DFT results

At the DFT (LDA) level, Rb<sub>2</sub>Ga<sub>2</sub>SeTe<sub>3</sub> (No. 5) shows a volume of 33.1 Å³/atom.

According to r²SCAN+D3(BJ)-ATM, LaPtSbO<sub>6</sub> (No. 149) (remark: doubtful: it includes the strain energy of another functional's geometry) has a formation energy of -1.99 eV/atom.

Measurements on YVO4 (I41/amd) find a size of the birefringence of 0.2268 (single crystal, at 589 nm, positive uniaxial). Measurements on YVO4 (tetragonal, I41/amd) find a refractive index of 2.1 (single crystal, average index). According to DFT (LDA), scheelite-type yttrium orthovanadate has a mean electronic relative permittivity of 5.130, a long-wavelength refractive index (mean over directions) of 2.265 and a birefringence (extraordinary less ordinary index) of -0.097.

At the DFT-PBEsol level, TiZnSb (P4/nmm) shows a volume of 18.7 Å³/atom.

At the DFT-PBEsol level, Mg<sub>2</sub>Zn<sub>4</sub>S<sub>2</sub>Te<sub>3</sub>Se (No. 5) shows a formation energy of -0.73 eV/atom.

According to DFT-r2SCAN, Li<sub>3</sub>AgCl<sub>4</sub> (lithium silver chloride) (No. 121) has a density of 2.572 g/cm³, a mean distance to the nearest neighbour of 2.392 Å, a lattice constant a of 5.621 Å, a lattice constant c of 11.05 Å and a mean distance from the Cl site to its 4 nearest neighbours of 2.424 Å.

At the PBEsol+D4+SOC level, Na<sub>2</sub>ThAs<sub>2</sub> (sodium thorium arsenide) (No. 164) shows a formation energy of -0.76 eV/atom.

According to DFT-r2SCAN, ZnB2GeO6 (R-3) has a formation energy of -2.16 eV/atom.

According to SCAN+rVV10, Ca<sub>4</sub>Mg<sub>4</sub>Sn<sub>3</sub>Ge (calcium magnesium tin germanide) (No. 107) (remark: doubtful: it includes the strain energy of another functional's geometry) has an energy of mixing from CaMgSn and CaMgGe in the P4/nmm structure of 9.547 meV/atom.

According to DFT-PBEsol, Na<sub>2</sub>InGaH<sub>4</sub> (sodium indium gallium hydride) (No. 38) (remark: doubtful: two programs disagree under PBEsol) has a mean electronic relative permittivity of 7.431 and a long-wavelength refractive index (mean over directions) of 2.726.

When unstrained ZnS (P63mc) is measured, the volume is 19.81 Å³/atom (diffraction). According to Stillinger-Weber (force field), wurtzite zinc sulphide (uniaxially strained by +2.25% along [1-100]) has a volume of 19.9 Å³/atom.

According to DFT-HSE06, TaNb2W2Mo (Cmmm) has a formation energy of -0.06 eV/atom.

According to PET-MAD-S 1.6 (machine-learned potential), RuPt2Zn (P4/mmm) has a volume of 14.5 Å³/atom.

At the DFT (LDA) level, Hf<sub>2</sub>SnS<sub>4</sub>Se<sub>2</sub> (No. 164) (under +5.4% shear between [0001] and [1-100]) shows a calculated smallest direct gap of 0.871 eV.

At the PET-MAD-S 1.6 (machine-learned potential) level, Sc<sub>3</sub>As<sub>2</sub>S (No. 71) (at a pressure of 15 GPa) (remark: without LO-TO splitting) shows a highest zone-center phonon frequency of 346 cm-1.

According to DFT-PBEsol, NiCuIn<sub>4</sub> intermetallic (No. 123) has a bulk modulus of 82 GPa.

At the DFT-r2SCAN level, Cd<sub>8</sub>S<sub>6</sub>SeTe (No. 160) (uniaxially strained by -2% along [0001]) shows a mean transverse strain of 0.625 %.

According to SevenNet-l3i5 (machine-learned potential), barium hexafluoroiridate(IV) (BaIrF<sub>6</sub>) (No. 166) (+1.5% (11-20) biaxial strain, out-of-plane dimension fixed) has a lowest optical phonon at the zone centre (negative if imaginary) of 29.01 cm⁻¹.

At the LDA+U level, Cs<sub>2</sub>CoCl<sub>4</sub>F<sub>2</sub> (No. 139) shows a density of states within about 0.4 eV of the Fermi level of 0.481 states/eV per atom, a spin polarisation near the Fermi level of 36.01 % and a largest spin moment on one atom of 2.801 μB.

According to DFT-HSE06, TiMo<sub>2</sub>Al<sub>9</sub> intermetallic (No. 69) (remark: without LO-TO splitting) has a highest zone-center phonon frequency of 415 cm-1.

According to rVV10, TaSnSSe3 (P3m1) (remark: without LO-TO splitting) has a highest zone-center phonon frequency of 314 cm-1.

At the DFT-r2SCAN level, TaTiMo2 (C2/m) shows a mean distance from the Ti site to its 8 nearest neighbours of 2.767 Å.

At the DFT-PBEsol level, MgZnSn intermetallic (No. 216) (remark: without LO-TO splitting) shows a highest zone-center phonon frequency of 200 cm-1.

At the DFT-r2SCAN level, Li2Al2S3Se (C2) shows a density of 2.448 g/cm³, a mean distance to the nearest neighbour of 2.321 Å, a lattice constant a of 11.73 Å, a lattice constant b of 5.616 Å, a lattice constant c of 5.678 Å and a β of the conventional cell of 118.2 °.